dibismuth tritelluride (R-3m), +0.5% biaxial strain in the (0001) plane
functional: PBE+D3(BJ)
volume: 33.6 Å³ per atom
lab value: unstrained Bi2Te3 (R-3m): volume = 33.87 Å³/atom (diffraction)

NaCl-type gadolinium monosulfide, -3% biaxial strain in the (11-20) plane
functional: PBEsol
volume: 20.3 Å³ per atom

Ga3Al3NSb5 (P3m1)
functional: PET-OMAD-S (machine-learned potential)
volume: 25.8 Å³ per atom

Mn-Fe-Pd-Ni compound MnFePdNi5 (Amm2)
functional: MACE-MPA-0 (machine-learned potential)
volume: 12.0 Å³ per atom

Ti-Nb-Mo-Co compound TiNb2MoCo8 (P-4m2)
functional: MACE-MPA-0 (machine-learned potential)
volume: 12.6 Å³ per atom

delafossite LuAgO2, +0.5% uniaxial strain along [11-20]
functional: PET-OMat-S (machine-learned potential)
volume: 15.8 Å³ per atom

Lu-Ir-Au-Ag compound Lu4IrAuAg2 (R-3m)
functional: PBEsol
volume: 20.2 Å³ per atom

MgZn3O4 (Pmm2), -3% biaxial strain in the (001) plane
functional: rigid-ion Morse (force field)
volume: 11.6 Å³ per atom

TaNbHf3Mn (R3m)
functional: MACE-MPA-0 (machine-learned potential)
volume: 19.1 Å³ per atom

indium gallium aluminum oxide (In2GaAlO6) (P-6m2)
functional: MACE-MPA-0 (machine-learned potential)
volume: 11.6 Å³ per atom

L10 NiPt (P4/mmm)
functional: EAM (force field)
volume: 12.6 Å³ per atom

MnFeGe4 (I422)
functional: SevenNet-l3i5 (machine-learned potential)
volume: 14.6 Å³ per atom

Ti-Mn-Os compound Ti2MnOs (Fm-3m), at 1.5 GPa
functional: SevenNet-0 (machine-learned potential)
volume: 14.0 Å³ per atom

D022 VPd3 (I4/mmm)
functional: CHGNet 0.3.0 (machine-learned potential)
remark: not the ground state
volume: 14.8 Å³ per atom
lab value: volume = 14.34 Å³/atom (diffraction)

ScIn2AlO6 (Cm), -2% biaxial strain in the (010) plane
functional: LDA
volume: 11.1 Å³ per atom

SnGe4 (R3m), +1.2% biaxial strain in the (010) plane
functional: GFN1-xTB (tight binding)
volume: 26.2 Å³ per atom